Simulation summary

DFT-r2SCAN predicts that tetragonal Ru3RhAl4 in P4/mmm, #123 (P4/mmm order with 50% unlike pairs) has a calculated VBM–CBM gap of 0.00 eV.
PET-OMat-S (machine-learned potential) gives monoclinic NbWTi2O8 in Pm, #6 (remark: without LO-TO splitting) a highest-frequency Γ mode without LO–TO splitting of 695 cm-1.
DFT-PBEsol predicts that Re3Co3Pt2 in Amm2 (remark: doubtful) has a density of states N(E) averaged over approximately EF ± 0.2 eV of 0.896 states/eV per atom.
DFT-PBE gives Ba2YTaO6 in Fm-3m (-1% uniaxial strain along [110]) a cell volume per atom of 15.3 A^3/atom.
DFT-PBE gives orthorhombic TaVN2 in Imm2, #44 a cell volume per atom of 9.9 A^3/atom.
DFT-r2SCAN gives Sr2TiRuO6 in I4/m (remark: doubtful: it includes the strain energy of another functional's geometry) a formation energy per atom of -2.76 eV per atom.
DFT-r2SCAN gives orthorhombic YSc2AlN4 in Cccm, #66 a cell volume per atom of 11.7 A^3/atom.
DFT-PBEsol predicts that tetragonal ordered Mg2InSb0.5As0.5 in P4/mmm, #123 (on the lattice of Li4In2SbAs) has a mean nearest-neighbour (NN) spacing of 2.876 Å and a mean bond length between the Mg site and its 13 nearest neighbours of 3.043 Å.
r²SCAN+rVV10 gives rhombohedral CdCO3 in R-3c, #167 (on the lattice of MgCO3) a calculated VBM–CBM gap of 4.22 eV.
PBE+D3(BJ) gives hexagonal ordered W0.5Mo0.5SeTe in P-6m2, #187 a unit-cell parameter a of 3.375 Å, a lattice parameter c of 13.25 Å, a ρ of 8.800 g/cm^3, a mean nearest-neighbour (NN) spacing of 2.623 Å, a smallest first-neighbour distance of selenium of 2.554 Å and a longest Se bond length in the first coordination shell of 2.554 Å.
DFT-PBE predicts that triclinic Li2BiAsF12 in P-1, #2 (-0.8% biaxial strain in the (001) plane) has a calculated VBM–CBM gap of 2.86 eV.
HSE06@PBE predicts that BeBr2 in Ibam (-3.6% uniaxial strain along [001]) has a calculated VBM–CBM gap of 6.53 eV.
SCAN predicts that MnCo in Pm-3m (+1.5% biaxial strain in the (111) plane) has a density of states N(E) averaged over approximately EF ± 0.2 eV of 0.809 states/eV per atom, an average band velocity magnitude at EF of 3.388 10⁵ m/s, a degree of spin polarisation around EF of 71.14 %, a maximum local spin moment of 3.100 μB, a strain energy of 7.150 meV per atom and a mean in-plane normal stress in the tension-positive convention of 6.308 GPa.
HSE06@PBE gives a two-dimensional crystal of GeSb2Te4 (+0.75% biaxial strain in its plane) (remark: doubtful) a valence band maximum below the vacuum level of 5.23 eV.
DFT-r2SCAN gives orthorhombic Ga2B3N4As in Imm2, #44 a me* of 0.37 m_e.
DFT-PBE gives orthorhombic Ru3Ni in Cmc21, #36 (-2% uniaxial strain along [001]) a longest Ni bond length in the first coordination shell of 2.705 Å and an average Poisson strain of 0.544 %.
PET-OMAD-S (machine-learned potential) gives tetragonal ordered Sn0.5Ge0.5 in I-4m2, #119 (+1.2% uniaxial strain along [110]) a cell volume per atom of 22.6 A^3/atom.
DFT-PBE gives rhombohedral In4NAs3 in R3m, #160 a density of states N(E) averaged over approximately EF ± 0.2 eV of 0.110 states/eV per atom.
rigid-ion Morse (force field) predicts that MnSnO3 in R3c (-4.5% biaxial strain in the (0001) plane, other dimensions held) has a strain energy of 65.00 meV per atom and a mean in-plane normal stress in the tension-positive convention of -21.68 GPa.
DFT-PBE gives tetragonal VWO5 in I4mm, #107 (at 12 GPa) a cell volume per atom of 15.5 A^3/atom.
SevenNet-l3i5 (machine-learned potential) gives orthorhombic VWN2 in Pmm2, #25 a VRH shear modulus G of 97.35 GPa and a Young's modulus (Voigt–Reuss–Hill average) of 268.3 GPa.
WC gives cubic TiMoCu in F-43m, #216 a cell volume per atom of 17.3 A^3/atom.
AM05 predicts that tetragonal CaTiO3 in P4mm, #99 has a cell volume per atom of 11.6 A^3/atom. In experiments on CaTiO3 (Pnma), the volume is 11.17 Å³/atom (diffraction).
MACE-MPA-0+D3(BJ) (machine-learned potential) gives monoclinic HfGe3O8 in Cm, #8 a cell volume per atom of 11.9 A^3/atom.
DFT-r2SCAN predicts that monoclinic FeNiP2Br2 in Pm, #6 (at 6 GPa) has a unit-cell parameter a of 5.240 Å, a unit-cell edge length b of 3.362 Å, a lattice parameter c of 5.571 Å, a ρ of 5.701 g/cm^3 and a mean nearest-neighbour (NN) spacing of 2.243 Å.
DFT-r2SCAN predicts that monoclinic Cs2PbSe3 in C2/m, #12 (on the lattice of Cs2SnSe3) (remark: doubtful) has a mh* (harmonic average over directions) of 0.636 m_e.
DFT-PBEsol gives a two-dimensional crystal of VSnSe3S a calculated VBM–CBM gap of 0.00 eV.
PBE+D3(BJ) gives orthorhombic LiAuO in Fddd, #70 a cell volume per atom of 12.6 A^3/atom.
BLYP gives cubic PbFeO3 in Pm-3m, #221 a magnetization M of 0.69 μB per atom.
DFT-PBE predicts that orthorhombic Sc2InAl3N6 in Amm2, #38 (-1% biaxial strain in the (001) plane) has a calculated VBM–CBM gap of 0.52 eV.
DFT-PBEsol predicts that tetragonal Li3Sb in P4/mmm, #123 has a B0 of 30 GPa.
DFT-r2SCAN gives a two-dimensional crystal of TiSSe (on the lattice of MoSSe) a calculated VBM–CBM gap of 0.36 eV.